Simulation summary

Calculations on Ba3Sn2S7 [I4/mmm] with HSE12 yield a calculated energy gap of 0.00 eV.
With LDA, we obtain for HgGeS [P3m1] ((0001)-plane biaxial strain: +1.2%) (remark: doubtful: it relaxed to a cell whose proportions differ from the given one's by over 8%; without LO-TO splitting) a highest optical phonon frequency at Γ of 339 cm^-1.
With MACE-MPA-0 (machine-learned potential), we obtain for ordered HgS0.8Se0.2 [R3m] a bulk modulus B0 of 46 GPa.
With HISS+SOC, we obtain for ordered PbHf0.5Ti0.5O3 [Imm2] (under an applied pressure of 4 GPa) (remark: without LO-TO splitting) a highest optical phonon frequency at Γ of 867 cm^-1.
With HSE06, we obtain for ordered Cd0.25Hg0.25Zn0.5Se [Cm] (+2% strain along [100], no Poisson relaxation) a mean distance to the closest neighbouring atom of 2.536 Å, a d_min(Cd–first shell) of 2.649 Å and a distance from cadmium to the furthest atom in its first coordination sphere of 2.662 Å.
With PBEsol, we obtain for CaAg2SiSe3S [P1] (remark: doubtful: it relaxed to a cell whose proportions differ from the given one's by over 8%) a bulk modulus B0 of 42 GPa.
Calculations on PtVTe3S [P3m1] with HSE06+D3(BJ) yield a net magnetic moment μ of 0.31 Bohr magnetons per atom.
In the lab, Sb2O3 (Pccn) shows an optical gap of 3.32 eV (taking the transition as direct, at an unstated temperature, by diffuse reflectance, on a powder). With PBEsol, we obtain for Sb2O3 [Pccn] (remark: doubtful: two programs disagree under PBEsol) a calculated energy gap of 1.98 eV.
Calculations on TiN (applied [001]–[110] shear of +1.2%) with r²SCAN yield a mean distance to the closest neighbouring atom of 2.116 Å, a d_min(N–first shell) of 2.116 Å and a distance from nitrogen to the furthest atom in its first coordination sphere of 2.116 Å.
With MACE-MPA-0 (machine-learned potential), we obtain for Ca2InSbO6 [C2/m] ((100)-plane biaxial strain: +0.8%) a mean atomic volume of 13.3 Å^3/atom.
With HSE06, we obtain for HfCuAl2 [P4/mmm] (remark: without LO-TO splitting) a highest optical phonon frequency at Γ of 340 cm^-1.
Calculations on MgZn5S2Te4 [P3m1] with MACE-MPA-0 (machine-learned potential) (remark: without LO-TO splitting) yield a highest optical phonon frequency at Γ of 280 cm^-1.